Calculated properties

r²SCAN gives RbLi₂InCl₆ (R3̄, no. 148) a cell volume per atom of 28.0 Å³/atom.

PBEsol gives PdAuSb₂ (P3̄m1, no. 164) a cell volume per atom of 21.7 Å³/atom.

r²SCAN gives L12 FePt₃ (Pm3̄m, no. 221) a cell volume per atom of 14.7 Å³/atom. When it is measured, the volume is 14.42 Å³/atom (diffraction).

PET-OMat-S (machine-learned potential) gives ZrNb₂CrC₄ (R3m, no. 160) a cell volume per atom of 11.1 Å³/atom.

r²SCAN gives Ni₃PtAg₅ (Imm2, no. 44) a cell volume per atom of 14.9 Å³/atom.

r2SCAN+D3(BJ) predicts that AsP (R3̄m, no. 166) has a cell volume per atom of 20.0 Å³/atom.

PET-MAD-S 1.6 (machine-learned potential) predicts that Ta₄Mo₃ (P6/mmm, no. 191) has a cell volume per atom of 17.2 Å³/atom.

PET-MAD-S 1.6 (machine-learned potential) predicts that gamma′-AlCu₃ has a cell volume per atom of 12.0 Å³/atom.

r²SCAN gives MnNb₂Ge (Ama2, no. 40) (remark: doubtful: a missing or small moment may come from starting with too little spin, or none) a cell volume per atom of 15.1 Å³/atom.

rVV10 predicts that TiSbSe₄ (C2/m, no. 12) has a cell volume per atom of 25.2 Å³/atom.

PBEsol gives TaVO₅ (P4/n, no. 85) a cell volume per atom of 13.1 Å³/atom. Experimentally, TaVO5 (Pnma) has a volume of 16.19 Å³/atom (diffraction).

SevenNet-l3i5 (machine-learned potential) gives La₅InSc₂O₁₂ (P1, no. 1) a cell volume per atom of 16.1 Å³/atom.

r²SCAN gives InGaAs₂ (P4/mmm, no. 123) a cell volume per atom of 21.1 Å³/atom.

PBEsol predicts that Cd₄STe₃ (P4̄3m, no. 215) has a cell volume per atom of 31.8 Å³/atom.

GFN1-xTB (tight binding) predicts that B₂AsP (Pmc2₁, no. 26) has a cell volume per atom of 12.5 Å³/atom.

HSE06 predicts that AuCu2Mg (F222) has a cell volume per atom of 14.8 Å³/atom.